Computed values

## trigonal ZnO (zinc oxide) in P3m1
GGA-PBEsol results
remark: doubtful
mean clamped-ion dielectric constant: 5.487
directionally averaged long-wavelength refractive index: 2.342
measured: ZnO (wurtzite, P63mc): electronic permittivity 3.75, refractive index 2.029 (one of two listed values)

## K2HfBr6 in C2/m
GGA-PBEsol results
mean clamped-ion dielectric constant: 3.482
directionally averaged long-wavelength refractive index: 1.866

## rhombohedral RbZn$_{2}$BO$_{3}$Cl$_{2}$ in R32, under 6 GPa pressure
GGA-PBEsol results
mean clamped-ion dielectric constant: 2.904
directionally averaged long-wavelength refractive index: 1.704
Δn (n$_{e}$ − n$_{o}$): -0.060

## rhombohedral MgZn$_{2}$Sc$_{2}$O$_{6}$ in R3m, at the lattice parameters of MgZn$_{2}$In$_{2}$O$_{6}$
r²SCAN+D3(BJ) results
mean clamped-ion dielectric constant: 3.880
directionally averaged long-wavelength refractive index: 1.970
Δn (n$_{e}$ − n$_{o}$): -0.046

## rhombohedral Rb$_{4}$ZnSb$_{2}$ in R$\bar{3}$m
GGA-PBEsol results
remark: doubtful
mean clamped-ion dielectric constant: 5.261
mean phonon thermal conductivity κ$_{ph}$ at a temperature of 300 K: 0.638 W/m·K
in-plane (⊥ c) lattice thermal conductivity at room temperature: 0.699 W/m·K
c-axis κ$_{lat}$ at room temperature: 0.516 W/m·K
mean κ$_{lat}$ of the monoisotopic crystal at room temperature: 0.639 W/m·K
directionally averaged long-wavelength refractive index: 2.294

## CsRb2KF4 in Imm2, on the lattice of CsRb2AgF4
SG4 results
mean clamped-ion dielectric constant: 2.213
directionally averaged long-wavelength refractive index: 1.488

## Y4Al3GaO12 in P-1
GGA-PBEsol results
mean clamped-ion dielectric constant: 4.238
directionally averaged long-wavelength refractive index: 2.059

## tetragonal HfZr$_{2}$SnO$_{8}$ in P$\bar{4}$2m
r²SCAN+D3(BJ)-ATM results
mean clamped-ion dielectric constant: 4.909
directionally averaged long-wavelength refractive index: 2.216
Δn (n$_{e}$ − n$_{o}$): -0.009

## Sc2ZnGeO6 in R3, +1.8% shear strain between [11-20] and [1-100]
r²SCAN+D3(BJ)-ATM results
mean clamped-ion dielectric constant: 4.279
directionally averaged long-wavelength refractive index: 2.069

## triclinic AlIn$_{3}$S$_{2}$Se$_{4}$ in P1
r²SCAN results
mean clamped-ion dielectric constant: 5.813
directionally averaged long-wavelength refractive index: 2.411

## orthorhombic Li$_{4}$AuNI$_{2}$ in Immm
PBEsol+U results
remark: doubtful
mean clamped-ion dielectric constant: 5.521
directionally averaged long-wavelength refractive index: 2.350

## Cs2Rb2TeHI in Imm2
GGA-PBEsol results
mean clamped-ion dielectric constant: 3.598
directionally averaged long-wavelength refractive index: 1.897

## monoclinic ZnTiF$_{6}$ (zinc hexafluorotitanate) in C2/m
GGA-PBEsol results
mean clamped-ion dielectric constant: 2.571
directionally averaged long-wavelength refractive index: 1.603
lowest zone-center optical phonon frequency (negative if imaginary): -27.57 1/cm

## Ruddlesden-Popper strontium orthotitanate, [100]–[001] shear strain: +4.5%
LDA results
mean clamped-ion dielectric constant: 5.080
directionally averaged long-wavelength refractive index: 2.254
measured: unstrained Sr2TiO4 (I4/mmm): electronic permittivity 4.5 (powder, infrared reflectivity fit)

## monoclinic Cd$_{2}$SnSe$_{3}$S in Cm
GGA-PBEsol results
remark: doubtful
mean clamped-ion dielectric constant: 7.339
directionally averaged long-wavelength refractive index: 2.709

## AgBaIrH6 in F-43m
GGA-PBEsol results
mean clamped-ion dielectric constant: 5.290
directionally averaged long-wavelength refractive index: 2.300
Δn (n$_{e}$ − n$_{o}$): 0.000